Relaxed structures from a DFT study of In on Al's site in AlF3 (R-3c)

They can include metastable forms and reference structures, such as a clean host or a free molecule. Learned potentials proposed many of the starting structures, and made any amorphous part.

A periodic cell (Al15F48In, charge -2), relaxed in r2SCAN with forces of up to 0.24 eV/Å left:
64
Lattice="-4.884 -8.4593 0 -9.768 0 0 -4.884 -2.8198 -8.323" pbc="T T T"
Al -14.594 -11.233 -8.32
Al -17.098 -7.135 -8.32
Al -12.297 -7.021 -8.32
F -11.276 -8.077 -7.254
F -8.78 -7.353 -7.258
F -11.768 -5.652 -7.26
F -6.923 -5.722 -7.257
F -8.793 -3.921 -7.265
F -11.14 -3.133 -7.263
F -14.194 -9.864 -7.222
F -9.186 -9.782 -7.153
F -16.113 -8.171 -7.225
F -13.69 -7.36 -7.231
F -13.66 -4.075 -7.165
F -6.49 -3.059 -7.159
Al -12.232 -4.204 -6.253
Al -7.31 -4.237 -6.252
Al -14.664 -8.463 -6.219
Al -9.798 -8.482 -6.248
F -10.83 -9.575 -5.236
F -15.689 -9.489 -5.179
F -13.26 -8.837 -5.182
F -15.041 -7.058 -5.185
F -10.231 -7.043 -5.223
F -8.343 -5.331 -5.226
F -10.77 -4.552 -5.225
F -5.849 -4.582 -5.236
F -12.657 -2.765 -5.236
F -8.388 -8.725 -5.072
F -13.146 -5.299 -5.071
F -7.805 -2.896 -5.073
Al -9.781 -5.642 -4.201
Al -7.34 -9.847 -4.144
Al -14.643 -5.651 -4.146
Al -7.357 -1.427 -4.144
F -11.696 -8.373 -3.336
F -6.464 -5.937 -3.348
F -11.189 -2.614 -3.328
F -8.809 -6.736 -3.153
F -9.319 -4.253 -3.155
F -6.928 -8.434 -3.066
F -13.622 -6.716 -3.071
F -11.21 -5.935 -3.147
F -4.543 -4.249 -3.08
F -6.307 -2.419 -3.081
F -8.785 -1.778 -3.063
F -3.842 -1.805 -3.084
Al -12.074 -7.108 -2.079
Al -7.363 -6.892 -2.081
Al -9.899 -2.927 -2.079
Al -4.895 -2.823 -2.05
F -12.372 -8.484 -1.096
F -10.477 -7.211 -1.109
F -6.025 -6.442 -1.103
F -8.081 -5.46 -1.113
F -10.797 -4.259 -1.121
F -3.486 -3.294 -1.05
F -10.918 -1.976 -1.083
F -5.186 -1.366 -1.051
F -8.207 -8.04 -0.963
F -12.649 -5.801 -0.964
F -6.007 -3.8 -1.044
F -8.479 -3.084 -0.967
In -14.668 -8.446 -0.58
